Simulation summary

At the r²SCAN+U+rVV10 level, CaFeO2 [P-421m] shows a formation energy of -2.36 eV per atom.
At the r²SCAN+rVV10 level, Nb8La3O24 [C2/m] shows a formation energy of -3.18 eV per atom.
According to r2SCAN, Ti7TcO8(SO4)8 [P1] has a formation energy of -2.12 eV per atom.
At the r2SCAN level, TaTi2C3 [P-3m1] shows a formation energy of -0.93 eV per atom.
At the r2SCAN level, Sc2Ge2O7 [P-1] shows a formation energy of -2.72 eV per atom.
According to r2SCAN, SnHf3N [Cmcm] has a formation energy of -1.01 eV per atom.
At the r2SCAN level, GaInZn2O5 [R3m] shows a formation energy of -1.82 eV per atom.
According to r2SCAN, ZnHgS2 [R3m] has a formation energy of -0.56 eV per atom.
Experimentally, CaTe (Fm-3m) has a formation enthalpy of -272.1 kJ/mol. According to r²SCAN+rVV10, calcium telluride [Pm-3m] has a formation energy of -1.58 eV per atom.
According to r2SCAN, SnHf5Sr24O36 [P-3] has a formation energy of -3.14 eV per atom.
At the r2SCAN level, GaFeGe [I4mm] shows a formation energy of 0.13 eV per atom.
At the r2SCAN level, Sn3PdBa [I4mm] shows a formation energy of -0.67 eV per atom.
Experimentally, NiSc (Pm-3m) has a formation enthalpy of -89.3 kJ/mol (give or take 0.024, by direct synthesis calorimetry). At the PBEsol level, NiSc [Pm-3m] shows a formation energy of -0.50 eV per atom.
According to r2SCAN, MgCa5O6 [C2/m] has a formation energy of -3.13 eV per atom.
According to r2SCAN, IrBa6 [Pnma] has a formation energy of -0.19 eV per atom.
At the r2SCAN level, FeNb4Si [P4/mcc] shows a formation energy of -0.26 eV per atom.
At the r2SCAN level, BiMo6Se8 [R-3] shows a formation energy of -0.55 eV per atom.
According to r²SCAN+U, Ti2HfO6 [C2/m] has a formation energy of -3.44 eV per atom.
At the r2SCAN level, Ni7CoSi8 [P-1] shows a formation energy of -0.47 eV per atom.
At the r²SCAN+rVV10 level, rubidium lead trichloride [Pnma] shows a formation energy of -1.80 eV per atom.
At the r²SCAN+rVV10 level, ZnCd2MgTe4 [I-42m] (non-spin-polarized) shows a formation energy of -0.64 eV per atom.
At the HSE06 level, MgCd2Se3 [Imm2] shows a formation energy of -0.98 eV per atom.
According to r²SCAN+rVV10, Sc5Te4 [I4/m] (no spin) has a formation energy of -1.15 eV per atom.
According to r²SCAN+U, Fe2Ca3Si4O14 [C2/c] has a formation energy of -2.94 eV per atom.
According to r2SCAN, HfTi5N4 [C2/m] has a formation energy of -1.60 eV per atom.
At the PBEsol level, Sr2Rh3Zn [R-3m] shows a formation energy of -0.30 eV per atom.
According to PBEsol, CaHf15Si16 [Cm] has a formation energy of -0.85 eV per atom.
According to HSE06, Ir2Ti6CaSr7O24 [P2] has a formation energy of -2.87 eV per atom.
At the HSE06+D3 level, Cd2TeSe [P-4m2] shows a formation energy of -0.57 eV per atom.
At the r²SCAN+rVV10 level, 2H-AgInO2 [P63/mmc] shows a formation energy of -1.27 eV per atom.
According to r²SCAN+rVV10, TiAg2Te3 [C2/m] has a formation energy of -0.41 eV per atom.
According to r2SCAN, Hf3C2O [P-3m1] has a formation energy of -1.67 eV per atom.